SevenNet-l3i5 (machine-learned potential) predicts that CaRuO₂Se in P4/mmm, #123 has an incompressibility of 102 GPa.

PBEsol predicts that Ga₃P₂As in I-4m2, #119 has an incompressibility of 80 GPa.

SevenNet-l3i5 (machine-learned potential) predicts that In₂CO in R3m, #160 has an incompressibility of 99 GPa.

PET-MAD-S 1.6 (machine-learned potential) predicts that Ag₂Ga₃Al₃ in P-4m2, #115 has an incompressibility of 82 GPa.

PBEsol gives ScInAl2O6 in R3 an incompressibility of 205 GPa.

PBE gives VMoSi2 in Pmmm an incompressibility of 187 GPa.

SCAN predicts that wurtzite InAs in P63mc has an incompressibility of 60 GPa. In experiments on InAs (F-43m), the bulk modulus is 61 GPa.

PBEsol predicts that InGaAs₂ in P3m1, #156 has an incompressibility of 60 GPa.

SCAN gives LiF in Fm-3m, #225 an incompressibility of 86 GPa. Experiment gives LiF (Fm-3m) a bulk modulus of 67.1 GPa.

PBE gives Sc₄AlGaN₆ in C2/m, #12 an incompressibility of 206 GPa.

PBEsol predicts that Cu in Fm-3m, #225 has an incompressibility of 165 GPa. As measured, it has a bulk modulus of 136.2 GPa (fcc, 300 K, electromagnetic acoustic resonance).

MACE-MPA-0 (machine-learned potential) predicts that cubic BaTiO₃ in Pm-3m, #221 (P = 4 GPa) has an incompressibility of 190 GPa. Experimentally, BaTiO3 (cubic perovskite, Pm-3m) at ambient pressure has a bulk modulus of 200 GPa.

PET-OMat-S (machine-learned potential) predicts that Zr₂SiN₄ in Imma, #74 has an incompressibility of 188 GPa.

PET-OMat-S (machine-learned potential) predicts that Ni6GaSi2 in P-62m has an incompressibility of 187 GPa.

MACE-MPA-0 (machine-learned potential) predicts that CaPbPt₃O₈ in R3m, #160 has an incompressibility of 107 GPa.

MACE-MPA-0 (machine-learned potential) predicts that Pb₆CdSe₇ in R-3m, #166 has an incompressibility of 45 GPa.

MACE-MPA-0 (machine-learned potential) gives CoPtFe2 in P2/m an incompressibility of 190 GPa.

PBE predicts that Al in Fm-3m, #225 has an incompressibility of 86 GPa. Experimentally, it has a bulk modulus of 76 GPa (fcc, 298 K, from elastic constants).

PBEsol gives weberite-type Na₂NiAlF₇ an incompressibility of 69 GPa.

PBEsol gives FeInO₃ in R32, #155 an incompressibility of 180 GPa.

PBEsol predicts that RbLuF₄ in R-3m, #166 has an incompressibility of 60 GPa.

PET-OMAD-S (machine-learned potential) predicts that PtRh₂Al₃ in Cmmm, #65 has an incompressibility of 192 GPa.

PET-MAD-S 1.6 (machine-learned potential) gives TaNbAl₄ in P2, #3 an incompressibility of 120 GPa.

LDA gives PtGeAs in F-43m, #216 an incompressibility of 144 GPa.